Within PBEsol, NbAs (space group I4<sub>1</sub>md) (uniaxial strain ε = -1.5% along [100]) (remark: without LO-TO splitting) is found to have a top zone-centre optical mode of 276 cm-1. Experimentally, unstrained NbAs (body-centred tetragonal, non-centrosymmetric (C4v), I41md) has a highest zone-centre phonon of 275 cm⁻¹ (single crystal, 300 K, Raman spectroscopy).
Within PET-OMat-S (machine-learned potential), Ge<sub>3</sub>Hf<sub>3</sub>N<sub>8</sub> (space group Pm) (remark: without LO-TO splitting) is found to have a top zone-centre optical mode of 850 cm-1.
Within SevenNet-0 (machine-learned potential), AlNbO<sub>4</sub> (space group P2<sub>1</sub>) (remark: without LO-TO splitting) is found to have a top zone-centre optical mode of 917 cm-1.
Within PET-MAD-S 1.6+D3(BJ) (machine-learned potential), SnTiSSe<sub>3</sub> (space group P3m1) (remark: without LO-TO splitting) is found to have a top zone-centre optical mode of 322 cm-1.
Within SevenNet-0 (machine-learned potential), K2NiF4-type Sr<sub>2</sub>SnO<sub>4</sub> (space group I4/mmm) (+1.2% equibiaxial strain in (100)) (remark: without LO-TO splitting) is found to have a top zone-centre optical mode of 664 cm-1.
sellaite (MgF<sub>2</sub>) (+1.5% equibiaxial strain in (001)) was studied in PBE (remark: without LO-TO splitting), where its top zone-centre optical mode equals 475 cm-1. When unstrained MgF2 (rutile, P42/mnm) is measured, the highest zone-centre phonon is 511.2 cm⁻¹ (single crystal, 300 K, Raman spectroscopy).
Within PBEsol, C (space group Fd-3m) (+3.6% (001) biaxial strain, out-of-plane dimension fixed) (remark: without LO-TO splitting) is found to have a top zone-centre optical mode of 1238 cm-1. In experiments on unstrained C (diamond, Fd-3m), the highest zone-centre phonon is 1332 cm⁻¹ (single crystal, Raman).
1T-TiSe<sub>2</sub> (+0.5% equibiaxial strain in (0001)) was studied in PBE+D3(BJ) (remark: without LO-TO splitting), where its top zone-centre optical mode equals 309 cm-1.
Within LDA, Ga<sub>2</sub>AlN<sub>3</sub> (space group P3m1) (remark: without LO-TO splitting) is found to have a top zone-centre optical mode of 764 cm-1.
Within PBEsol, cubic CsPbBr<sub>3</sub> (+3% (111) biaxial strain, out-of-plane dimension fixed) (remark: without LO-TO splitting) is found to have a top zone-centre optical mode of 74 cm-1.
Ir<sub>2</sub>ZnGa<sub>2</sub> (space group I4/mmm) was studied in SevenNet-l3i5 (machine-learned potential) (remark: without LO-TO splitting), where its top zone-centre optical mode equals 266 cm-1.
Within PET-OMAD-S+D3(BJ) (machine-learned potential), CaBe<sub>2</sub>As<sub>2</sub> (space group P-3m1) (uniaxial strain ε = -1% along [0001]) (remark: without LO-TO splitting) is found to have a top zone-centre optical mode of 492 cm-1.